{"formula": "Hf4CN3", "sg": "Pm-3m", "xc": "r²SCAN, from the optical spectrum", "plasma frequency ωp of the free electrons [eV]": 7.52}
{"formula": "P2S3 (diphosphorus trisulfide)", "sg": "P21/c, #14", "case": "scheme: MBD, parts: layers", "xc": "HSE06+MBD (on r²SCAN+rVV10's structures)", "E_exf (HSE06+MBD) [meV/Å²]": 9.90}
{"formula": "VGaInO4", "sg": "R3m, #160", "xc": "r²SCAN", "calculated bandgap energy [eV]": 0.00}
{"formula": "AgGaTe2", "sg": "I-42d", "xc": "HSE", "calculated bandgap energy [eV]": 1.25, "observed": "band gap 1.15 eV"}